In the lab, ZnIn2S4 (hexagonal, P63mc) shows a band gap of 2.4 eV (powder, UV-vis diffuse reflectance). In the lab, ZnIn2S4 (phase not stated) shows a band gap of 2.6 eV (single crystal, photoelectric measurements). Calculations on ZnIn2S4 (space group I-42m) with hybrid DFT (HSE06) yield a calculated minimum direct energy gap of 2.53 eV and a calculated E_gap with SO coupling of 2.51 eV. With hybrid DFT (HSE06), we obtain for Sr2OIF (space group Cmme) a calculated energy gap of 4.26 eV. Calculations on CaInSb (space group Cmcm, No. 63) with r2SCAN+rVV10 yield an E_form of -0.79 eV/atom. With DFT (r2SCAN), we obtain for MgRh2Ga4 (space group P4_2/mnm, No. 136) an imaginary dielectric function ε2 (interband only) at 3 eV of 18 and an imaginary dielectric function ε2 (interband only) at 5 eV of 9.4. With DFT (r2SCAN), we obtain for La2Fe2C3 (space group C2/m) a mean atomic volume of 14.9 Å³/atom. With DFT (r2SCAN), we obtain for Fe2CoAuN (space group P4/mmm) a density of states at the Fermi energy of 0.68 per eV per atom. Calculations on LiAgMgCl4 (space group Imma, No. 74) with DFT (r2SCAN) yield a density of states effective mass for electrons of 0.40 m0, a conduction band effective density of states Nc at 300 K of 6.3e+18 per cm³, a CB1–CB2 separation of 1.20 eV, an effective hole mass of 2.1 m0, a density-of-states mass md* for holes of 3.1 m0 and a hole effective density of states (Nv) at 300 K of 1.3e+20 per cm³. Calculations on YNi2Al2 (space group I4/mmm) with DFT (r2SCAN) yield an average Y Bader charge of 1.71 e, an average Ni Bader charge of -2.13 e and an average Al Bader charge of 1.28 e.